Simulation summary

Calculations on Sr5CaO6 in C2/m with r2SCAN yield a formation energy per atom of -3.00 eV per atom.

With r2SCAN+rVV10, we obtain for Cu2SnSeS2 in Cmc21, #36 a formation energy per atom of -0.39 eV per atom.

With r2SCAN, we obtain for mohite (dicopper tin trisulfide) a formation energy per atom of -0.42 eV per atom. When it is measured, the formation enthalpy is -0.4557 eV/atom (powder, measured enthalpy of 2CuS + SnS reaction).

With r2SCAN, we obtain for strontium magnesium oxide (SrMgO2) in Pnma, #62 a formation energy per atom of -2.87 eV per atom.